Calculated properties

## Mn₂PtNi (space group Pmmm, #47)
PW91 results
remark: doubtful
density of states within about 0.2 eV of the Fermi energy: 1.315 states/eV per atom
Fermi-surface average of vF: 2.168 10⁵ m/s

## B2 cobalt aluminide, biaxial ε∥ = +1%, (110) plane
r²SCAN results
density of states within about 0.2 eV of the Fermi energy: 0.371 states/eV per atom
Fermi-surface average of vF: 3.167 10⁵ m/s
strain-induced change in total energy: 3.042 meV atom⁻¹
⟨σ∥⟩ (tension positive): 4.241 GPa

## rock-salt HfN (space group Fm-3m)
LDA results
density of states within about 0.2 eV of the Fermi energy: 0.293 states/eV per atom
Fermi-surface average of vF: 11.27 10⁵ m/s

## PdAu₂In₂Sb (space group P4̄m2, #115)
LDA+SOC results
density of states within about 0.2 eV of the Fermi energy: 0.379 states/eV per atom

## LiOsCa₂O₆ (space group Fm3̄m, #225)
r²SCAN results
density of states within about 0.2 eV of the Fermi energy: 0.414 states/eV per atom

## CoCu₃ (space group Cmmm, #65)
GGA-PBE results
density of states within about 0.2 eV of the Fermi energy: 0.681 states/eV per atom
Fermi-surface average of vF: 3.441 10⁵ m/s
DOS spin polarization near EF: -48.66 %
largest local magnetic moment (spin contribution): 1.332 μ_B

## Pt₂BeGa (space group Fm3̄m, #225)
GGA-PBEsol results
density of states within about 0.2 eV of the Fermi energy: 0.463 states/eV per atom
Fermi-surface average of vF: 7.130 10⁵ m/s

## Au₂CdSiSe₄ (space group I4̄, #82)
GGA-PBE results
remark: doubtful
density of states within about 0.2 eV of the Fermi energy: 0.015 states/eV per atom

## Mg₃Cu₃As₄ (space group P4̄3m, #215), (001)-plane biaxial strain: +3%, cell clamped out of plane
GGA-PBE results
density of states within about 0.2 eV of the Fermi energy: 0.534 states/eV per atom
strain-induced change in total energy: 14.09 meV atom⁻¹
⟨σ∥⟩ (tension positive): 3.579 GPa

## Li₅HfNAs₂ (space group P4/mmm, #123)
LDA results
density of states within about 0.2 eV of the Fermi energy: 0.097 states/eV per atom

## zincblende SnGe, biaxial ε∥ = -3%, (001) plane
LDA results
density of states within about 0.2 eV of the Fermi energy: 0.022 states/eV per atom
strain-induced change in total energy: 16.35 meV atom⁻¹
⟨σ∥⟩ (tension positive): -3.341 GPa

## NbTi2Si6 (space group C222), +0.75% uniaxial strain along [010]
GGA-PBEsol results
density of states within about 0.2 eV of the Fermi energy: 0.310 states/eV per atom

## bcc molybdenum
SCAN results
density of states within about 0.2 eV of the Fermi energy: 0.547 states/eV per atom
Fermi-surface average of vF: 8.598 10⁵ m/s
polarization-averaged intraband plasma energy: 8.773 eV
orientation-averaged ρλ product: 6.214 10⁻¹⁶ Ω m²
experiment: plasma energy 7.46 eV (by Drude fit to optical constants); Mo (Im-3m): product of resistivity and mean free path 6.2 10⁻¹⁶ Ω m² (film, 295 K, by Fuchs' model, Fuchs-Sondheimer fit of resistivity against thickness)

## WMo₅ (space group C2/m, #12), biaxial ε∥ = +1%, (100) plane
r²SCAN results
density of states within about 0.2 eV of the Fermi energy: 0.523 states/eV per atom
strain-induced change in total energy: 4.221 meV atom⁻¹
⟨σ∥⟩ (tension positive): 4.446 GPa

## GaS (space group P63/mmc)
LDA results
density of states within about 0.2 eV of the Fermi energy: 0.273 states/eV per atom
Fermi-surface average of vF: 8.541 10⁵ m/s
relative energy vs. the R3̄m polymorph: 195.2 meV atom⁻¹

## platinum silicide (space group F4̄3m, #216)
AM05 results
density of states within about 0.2 eV of the Fermi energy: 0.403 states/eV per atom
Fermi-surface average of vF: 9.569 10⁵ m/s

## Ge2Ga2S5 (space group P-3m1)
LDA results
density of states within about 0.2 eV of the Fermi energy: 0.141 states/eV per atom

## Cd₄SeTe₃ (space group P4/mmm, #123)
r²SCAN results
density of states within about 0.2 eV of the Fermi energy: 0.329 states/eV per atom

## L12-ordered Fe₃Pt
AM05 results
density of states within about 0.2 eV of the Fermi energy: 1.098 states/eV per atom
Fermi-surface average of vF: 2.940 10⁵ m/s
DOS spin polarization near EF: -64.29 %
largest local magnetic moment (spin contribution): 2.780 μ_B
experiment: ordered moment 2.7 μB (ordered fcc, for Fe)

## rutile-type rhodium dioxide
GGA-PBE results
density of states within about 0.2 eV of the Fermi energy: 0.615 states/eV per atom

## Ni₅Ga₃ (space group Cmmm, #65), +1% axial strain in the [100] direction
WC results
density of states within about 0.2 eV of the Fermi energy: 0.486 states/eV per atom
strain-induced change in total energy: 0.122 meV atom⁻¹
uniaxial tensile stress (negative in compression): 0.848 GPa

## ZrTiSi₂ (space group Pmmm, #47)
GGA-PBE results
density of states within about 0.2 eV of the Fermi energy: 0.505 states/eV per atom
Fermi-surface average of vF: 4.678 10⁵ m/s

## TiTaGeSi3 (space group C2)
GGA-PBEsol results
density of states within about 0.2 eV of the Fermi energy: 0.259 states/eV per atom

## AlInAs₂ (space group P4/mmm, #123)
LDA+SOC results
density of states within about 0.2 eV of the Fermi energy: 0.358 states/eV per atom
Fermi-surface average of vF: 9.278 10⁵ m/s

## NiFe (space group R3̄m, #166)
GGA-PBE results
density of states within about 0.2 eV of the Fermi energy: 0.909 states/eV per atom
Fermi-surface average of vF: 3.432 10⁵ m/s
DOS spin polarization near EF: -62.39 %
largest local magnetic moment (spin contribution): 2.551 μ_B
relative energy vs. the P4mm polymorph: 46.77 meV atom⁻¹
experiment: NiFe (alloy, Fm-3m): ordered moment 2.6 μB (for Fe, neutron diffuse scattering)

## 1T-platinum diselenide
LDA (VWN) results
density of states within about 0.2 eV of the Fermi energy: 0.249 states/eV per atom

## TiNiSi₂ (space group P4/mmm, #123)
GGA-PBEsol results
density of states within about 0.2 eV of the Fermi energy: 0.481 states/eV per atom
Fermi-surface average of vF: 4.204 10⁵ m/s
isotropic shear modulus μ (Hill approximation): 52.02 GPa
polycrystalline Young's modulus (Hill): 141.7 GPa
c11: 214.6 GPa
c12: 176.7 GPa

## MnP-type platinum monogermanide (space group Pnma, #62)
LDA results
density of states within about 0.2 eV of the Fermi energy: 0.243 states/eV per atom

## TaNbRu₂ (space group P4/mmm, #123), biaxial ε∥ = -1.6%, (001) plane
GGA-PBEsol results
density of states within about 0.2 eV of the Fermi energy: 0.834 states/eV per atom
Fermi-surface average of vF: 4.178 10⁵ m/s
⟨σ∥⟩ (tension positive): -4.798 GPa

## tin (space group Ia3̄, #206)
GGA-PBEsol results
density of states within about 0.2 eV of the Fermi energy: 0.303 states/eV per atom

## GeTa₂C₂Sn (space group P3m1, #156), biaxial ε∥ = -0.5%, (0001) plane
r²SCAN results
density of states within about 0.2 eV of the Fermi energy: 0.461 states/eV per atom

## Tl (space group P63/mmc)
GGA-PBEsol results
density of states within about 0.2 eV of the Fermi energy: 0.409 states/eV per atom
isotropic shear modulus μ (Hill approximation): 6.30 GPa
polycrystalline Young's modulus (Hill): 17.85 GPa
c11: 39.80 GPa
c12: 34.13 GPa
c13: 30.06 GPa
experiment: shear modulus 2.71 GPa, Young's modulus 7.89 GPa, C11 41.9 GPa (hexagonal, single crystal, 298 K), C12 35.4 GPa (single crystal, 300 K, ultrasonic pulse-echo), C13 29 GPa (single crystal, 300 K)